{"formula": "Ta₆C", "sg": "P-31m", "xc": "HSE06", "computed bandgap [eV]": 0.00}
{"formula": "Cu2InAlS2Se2", "sg": "P1", "case": "at 6 GPa", "xc": "r2SCAN", "directionally averaged hole effective mass (harmonic mean) [m_e]": 0.487}
{"formula": "WZ InP", "case": "+1.5% shear strain between [0001] and [1-100]", "xc": "OFR2", "electron band mass [m_e]": 0.07, "experiment": "InP (P63mc): electron mass 0.078 m_e (nanostructure, along c, magneto-photoluminescence up to 29 T)"}
{"formula": "Pd3Si", "sg": "Pm-3m", "xc": "PBEsol", "minimum optical phonon frequency ω_min at the Γ point (imaginary modes negative) [cm^-1]": 70.27}
{"formula": "Cu₄S₃", "sg": "I4₁/amd", "xc": "PBEsol", "spectral reflectance at 589 nm [%]": 32.20, "index of refraction n for 589 nm light": 2.384, "k at 589 nm": 1.617, "index of refraction n for 193 nm light": 1.729, "k at 193 nm": 1.144}
{"formula": "Li₃AsS₃Te", "sg": "R3m", "xc": "MACE-MPA-0 (machine-learned potential)", "GH [GPa]": 6.84, "Young's modulus (Voigt–Reuss–Hill average) [GPa]": 17.24, "elastic stiffness coefficient c11 [GPa]": 24.46, "elastic stiffness coefficient c12 [GPa]": 8.97, "elastic stiffness coefficient c13 [GPa]": 7.13, "elastic stiffness coefficient c33 [GPa]": 15.52}
{"formula": "FeRh₄ZnCd₂", "sg": "P4/mmm", "xc": "r2SCAN", "remark": "not the ground state", "computed bandgap [eV]": 0.00}
{"formula": "Pb₂Ge₃Se₅", "sg": "R-3m", "xc": "PET-MAD-S 1.6 (machine-learned potential)", "bulk elastic modulus [GPa]": 55}
{"formula": "Ba4N2S", "sg": "Fd-3m", "xc": "r2SCAN", "cell volume per atom [A^3/atom]": 31.3}
{"formula": "V₃In", "sg": "P4/mmm", "xc": "MACE-MPA-0 (machine-learned potential)", "remark": "without LO-TO splitting", "ω_max(Γ) [cm^-1]": 190}
{"formula": "CoAg4Cu5", "sg": "P3m1", "xc": "PBEsol+DMFT", "largest long-lived d-shell local moment in the paramagnetic state [μ_B]": 1.725, "largest instantaneous d-shell magnetic moment [μ_B]": 1.932}
{"formula": "La3Ni2O6", "sg": "I4/mmm", "case": "-2.4% biaxial strain in the (001) plane", "xc": "r2SCAN", "lattice constant a [angstrom]": 3.837, "c-axis length [angstrom]": 19.83, "ρ_calc [g cm⁻³]": 7.166, "mean nearest-neighbour (NN) spacing [angstrom]": 2.126, "minimum first-shell distance around La [angstrom]": 2.332, "longest La bond length in the first coordination shell [angstrom]": 2.539, "experiment": "unstrained La3Ni2O6 (I4/mmm): a = 3.969, c = 19.315 Å (298 K, diffraction)"}
{"formula": "Ta3Sb", "sg": "Pm-3n", "xc": "LDA", "remark": "doubtful: the average over energy may be far from the value at the Fermi level itself, and can even change the other way", "density of states within about 0.2 eV of the Fermi energy [states/eV per atom]": 0.386}
{"formula": "CoPd₅", "sg": "Cmmm", "case": "spins parallel", "xc": "PBEsol", "largest local magnetic moment (spin contribution) [μ_B]": 2.111, "density of states within about 0.4 eV of the Fermi energy [states/eV per atom]": 1.365, "spin polarisation near the Fermi level [%]": -46.00}
{"formula": "MgGaScSe₂STe", "sg": "P1", "xc": "PET-MAD-S 1.6 (machine-learned potential)", "remark": "without LO-TO splitting", "ω_max(Γ) [cm^-1]": 337}
{"formula": "Ba4Hf3S10", "sg": "I4/mmm", "case": "+2.4% shear strain between [100] and [001]", "xc": "MACE-MPA-0+D3(BJ) (machine-learned potential)", "E_strained − E_unstrained [meV/atom]": 1.009, "shearing stress [GPa]": 0.538}